With EAM (force field), we obtain for the (111) surface of L12 Fe3Ni (Pm-3m) (4.0 Å film) a surface formation energy of 1.4 J/m2.

With HSEsol, we obtain for Al6As5P (P31m) (remark: doubtful: it includes the strain energy of another functional's geometry) a ΔH<sub>mix</sub> relative to AlP (P63mc) and AlAs (P63mc) of 1.787 meV/atom.

With PBE, we obtain for Sb2NbAsO10 (Amm2) an electron band mass of 0.48 m_e.

With PET-MAD-S 1.6 (machine-learned potential), we obtain for WVN<sub>2</sub> (P-6m2) an average volume per atom of 9 Å3/atom.

Calculations on a nanosheet of NiCoO<sub>4</sub> (P2/m) (3 monolayers) with PBE+D3(BJ) yield a magnetization M of 0.2 Bohr magnetons per atom.

With r2SCAN, we obtain for an oxygen dopant on a nitrogen site (ON) (next to 4 Hf and 2 Ti) in TiHfN (Cmmm) (1/8 substitution) (remark: doubtful: it includes the strain energy of another functional's geometry) a ΔE<sub>sub</sub> of -1.4 eV.

With PBEsol, we obtain for WN (P63/mmc) an average volume per atom of 10 Å3/atom. As measured, WN (P-6m2) has a volume of 10.23 Å³/atom (diffraction).

Calculations on a neutral germanium-site vacancy (VGe) in Ge<sub>3</sub>Si<sub>3</sub>N<sub>8</sub> (P-6) (cell size N<sub>atoms</sub> = 28) with mBJ yield a net magnetic moment of the simulation cell (spin only) of 4 μB and a maximum site-projected spin moment of 0.617 μB.

Calculations on the (001) surface of ZrGeO<sub>4</sub> (zirconium orthogermanate) (I4<sub>1</sub>/a) (7.9 Å thick) with PBEsol yield a surface formation energy of 1.1 J/m2.

Calculations on an antimony dopant on a tellurium site (SbTe) (next to 2 Y) in InYBa<sub>2</sub>Te<sub>5</sub> (P2<sub>1</sub>) (1/20 substitution) with r2SCAN yield an a-axis length of 4.577 Å, a lattice constant b of 14.31 Å, a c of 10.49 Å, a ⟨d<sub>NN</sub>⟩ (dopant site, 2-fold coordination) of 3.091 Å and a per-atom volume change ΔV/V<sub>0</sub> of 0.077 %.

Calculations on a neutral germanium-site vacancy (VGe) (site 2 of 3) in Ge<sub>3</sub>Si<sub>7</sub> (P1) (supercell of 30 atoms, under germanium-rich conditions) with PBE (remark: doubtful) yield a defect formation enthalpy ΔH<sub>f</sub> of 3.0 eV.

With PBE, we obtain for the (100) surface of ZnHgMgTe<sub>3</sub> (Imm2) (8.9 Å thick) (remark: doubtful: it includes the strain energy of another functional's geometry) a surface formation energy of 0.2 J/m2.

With r2SCAN, we obtain for the (001) surface of tetragonal tungsten silicide (I4/mmm) (15.7 Å thick) an electron work function of 4.6 eV. Experimentally, WSi2 (I4/mmm) has a work function of 4.7 eV (300 K).

With LDA, we obtain for the (001) surface of V2WGe6 (C222) (19.9 Å film) a DOS within ~0.2 eV of E<sub>F</sub> of 0.730 states/eV per atom.

Calculations on a neutral tungsten-site vacancy (VW) (next to 3 S and 3 Te) in W<sub>2</sub>S<sub>3</sub>Te (P3m1) (supercell size: 24 atoms, reference: pure elements) with r2SCAN+rVV10 (remark: doubtful: it includes the strain energy of another functional's geometry) yield a defect formation enthalpy ΔH<sub>f</sub> of 3.3 eV.

With PBE, we obtain for rokühnite (H<sub>4</sub>FeO<sub>2</sub>Cl<sub>2</sub>) a lattice constant b of 8.534 Å, a c of 3.545 Å, a ρ<sub>calc</sub> of 2.291 g/cm³, an average nearest-neighbor distance of 1.378 Å, a conventional unit cell angle β of 103.3 degrees and a shortest interatomic distance of 0.986 Å. Experiment gives it a = 7.352, b = 8.561, c = 3.637 Å (298 K, X-ray powder diffraction, on the paper's own axes) and a density of 2.358 g/cm³.